Mn6IrCoN2 [Fm-3m]; PW91; calculated band gap 0.00 eV
linnaeite (tricobalt tetrasulfide); SevenNet-l3i5 (machine-learned potential); volume 14.3 Å³ per atom [experiment: volume = 14.91 Å³/atom (diffraction)]
InAu3 [Pmmn, #59], ε_[100] = +0.8%, uniaxial; DFT-PBEsol; lattice constant a 4.744 Å; lattice constant b 5.876 Å; lattice constant c 5.137 Å; density 16.36 g/cm³; mean distance to the nearest neighbour 2.917 Å; shortest distance from In to its first shell of neighbours 2.915 Å [experiment: InAu3 (Pmmn): a = 4.746, b = 5.864, c = 5.168 Å (X-ray diffraction, on the paper's own axes)]
gallium antimonide; rSCAN; Poisson's ratio (Hill average) 0.202; Vickers hardness (empirical estimate) 5.563 GPa; longitudinal speed of sound in a polycrystal 4.231 km/s; transverse speed of sound in a polycrystal 2.586 km/s; elastic Debye temperature 277.2 K [experiment: Poisson's ratio = 0.3 (sphalerite), Knoop hardness = 4.4 GPa, longitudinal speed of sound = 4.3 km/s, transverse speed of sound = 2.52 km/s, Debye temperature = 265 K (bulk value)]